Calculated properties

With DFT (PBEsol), we obtain for a neutral sulfur-on-silicon antisite (SSi) in Ba$_{2}$S$_{4}$Si [P2$_{1}$/m] (relative to the pure elements, supercell of 28 atoms) a formation energy of 4.08 eV.
With EV93, we obtain for W substituting for Mo in VMo2S4 [P-1] (1 in 8) (remark: doubtful: the cells may differ in a second way, such as a distortion that only some of them made, so their differences needn't come from the stated change) a density of states within about 0.4 eV of the Fermi level of 0.403 states/eV per atom and a largest spin moment on one atom of 1.861 μB.
With r2SCAN meta-GGA, we obtain for the neutral aluminum vacancy (VAl) (site 3 of 3) in Al$_{8}$CoHf$_{2}$ [P4/mmm] (supercell size: 33 atoms) a density of states within about 0.4 eV of the Fermi level of 0.347 states/eV per atom.
With r2SCAN meta-GGA, we obtain for the neutral oxygen vacancy (VO) (next to 2 Ge and 1 Ti) in GeO$_{4}$Ti [P2$_{1}$2$_{1}$2] (supercell size: 24 atoms) a calculated widest gap near the Fermi level of 1.819 eV and a calculated gap between filled and empty levels of 1.819 eV.
With SevenNet-l3i5 (machine-learned potential), we obtain for an Ag$_{6}$As$_{5}$Ba$_{2}$(101) slab [I4/mmm] (film 13.4 angstroms in thickness) a surface energy of 0.49 J/m2.
Calculations on an Ag$_{3}$Au$_{2}$La$_{4}$(10$\bar{1}$0) slab [P$\bar{3}$m1] (film 8.8 angstroms in thickness) with r2SCAN meta-GGA yield a work function of 3.01 eV.
With B3LYP, we obtain for a neutral Si vacancy in Ge4Si [I41/amd] (50-atom cell) a calculated widest gap near the Fermi level of 0.433 eV and a largest spin moment on one atom of 0.102 μB. Measurements on undoped Ge0.8Si0.2 (diamond, random alloy, Fd-3m) find a band gap of 0.85 eV (300 K).
Calculations on a substitutional silver impurity at the platinum site (AgPt) in Hf$_{6}$PtSn [Pm$\bar{3}$] (site fraction 1/4) with MVS yield a density of states within about 0.4 eV of the Fermi level of 0.823 states/eV per atom.
With HISS+SOC, we obtain for Al$_{6}$Ru [Cmcm] a density of states within about 0.4 eV of the Fermi level of 0.210 states/eV per atom.
Calculations on Zr substituting for Ca in CaCo4P2 [P42/mnm] (1 in 4) with TM yield a density of states within about 0.4 eV of the Fermi level of 0.966 states/eV per atom.
Calculations on a neutral interstitial lithium atom (Li$_{\mathrm{i}}$) in Al$_{3}$AsP$_{2}$ [Pm] (relative to the pure elements, supercell of 48 atoms) with SCAN (remark: doubtful: it includes the strain energy of another functional's geometry) yield a formation energy of 0.29 eV.
With DFT (PBEsol), we obtain for a substitutional indium impurity at the germanium site (InGe) in BaGe$_{2}$PdSi [I4mm] (site fraction 1/10) a substitution energy of 0.41 eV.
Calculations on a neutral carbon-on-nitrogen antisite (CN) in C$_{3}$NNb$_{6}$ [R3] (supercell size: 40 atoms) with r2SCAN+D3(BJ) yield a density of states within about 0.4 eV of the Fermi level of 0.422 states/eV per atom.
With optB88-vdW, we obtain for NiPd2Sn4 [P1] a density of states within about 0.4 eV of the Fermi level of 0.425 states/eV per atom.
With DFT (PBEsol), we obtain for BrSbSr$_{2}$ [R$\bar{3}$m] (remark: doubtful) a static dielectric constant of 15.1.
With r2SCAN meta-GGA, we obtain for a substitutional iodine impurity at the sulfur site (IS) in La$_{3}$SSe$_{2}$ [P$\bar{3}$m1] (site fraction 1/4) a substitution energy of 2.68 eV.
With r2SCAN meta-GGA, we obtain for a BaPtSiSr(11$\bar{2}$0) slab [R3m] (film 6.4 angstroms in thickness) a surface energy of 0.63 J/m2.
Calculations on AgF$_{4}$NaO$_{4}$V$_{2}$ [P2/c] with HSE06 hybrid DFT yield a lattice constant a of 10.43 Å, a lattice constant b of 5.974 Å and a lattice constant c of 4.943 Å.
Calculations on the neutral sulfur vacancy (Vac$_{\mathrm{S}}$) (next to 1 Hf and 2 V) in a sheet of Hf$_{2}$S$_{4}$Te$_{2}$V (supercell size: 27 atoms) with r2SCAN+D3(BJ) yield a work function of 5.34 eV.
With r2SCAN meta-GGA, we obtain for a substitutional sulfur impurity at the fluorine site (SF) in FNPd [P$\bar{1}$] (site fraction 1/12) a density of states within about 0.4 eV of the Fermi level of 0.265 states/eV per atom.
Calculations on Br$_{2}$Cl$_{4}$Rb$_{2}$Ti [I4/mmm] with DFT (PBEsol) yield a shear modulus (Hill average) of 6.86 GPa, a Young's modulus (Hill average) of 17.49 GPa, an elastic constant C11 of 23.69 GPa, an elastic constant C12 of 6.12 GPa and an elastic constant C13 of 9.60 GPa.
With DFT (PBEsol), we obtain for ordered Na$_{1.5}$Li$_{0.5}$MnBr$_{2}$Cl$_{2}$ [Pm] (remark: doubtful) a hole mass (harmonic mean over directions) of 1.936 m_e.
With HSE06 hybrid DFT, we obtain for the (001) surface of HfB [Cmcm] (11.2 Å film) a work function of 3.22 eV.
Calculations on InAl3P2Sb2 [Cmm2] with MACE-MPA-0 (machine-learned potential) yield a formation energy of -0.28 eV/atom.
With GAM, we obtain for Au$_{2}$GaZr [Fm$\bar{3}$m] a volume of 18.7 Å³/atom.
With r2SCAN+D3(BJ), we obtain for a two-dimensional (2D) nanosheet of BrHIY [P6$_{3}$mc] (1L) (remark: doubtful) an electron affinity of 2.54 eV.
Calculations on Ti2C [Fd-3m] with OFR2 yield a density of states within about 0.4 eV of the Fermi level of 0.529 states/eV per atom.
With vdW-DF-cx, we obtain for Ag$_{2}$HgSSeSnTe$_{2}$ [Cm] (remark: doubtful: it includes the strain energy of another functional's geometry) an energy of mixing from Ag2HgSnSe2Te2 and Ag2HgSnS2Te2 in the Fmm2 structure of -2.292 meV/atom.
Calculations on a substitutional thallium impurity at the indium site (TlIn) in BiInO$_{3}$ [R3c] (site fraction 1/8) with r2SCAN meta-GGA yield a substitution energy of 2.76 eV.
With HISS+SOC, we obtain for an O$_{6}$SrV$_{2}$(010) slab [C2/m] (film 5.4 angstroms in thickness) (remark: doubtful: it includes the strain energy of another functional's geometry) a surface energy of 0.55 J/m2.
With OFR2, we obtain for a substitutional tin impurity at the indium site (SnIn) in In$_{2}$La$_{6}$NO [Fm$\bar{3}$m] (site fraction 1/8) (remark: doubtful) a density of states within about 0.4 eV of the Fermi level of 0.569 states/eV per atom.
Calculations on Al$_{2}$C$_{4}$W$_{3}$Zr$_{3}$ [P3m1] with r2SCAN+rVV10 yield a density of states within about 0.4 eV of the Fermi level of 0.399 states/eV per atom.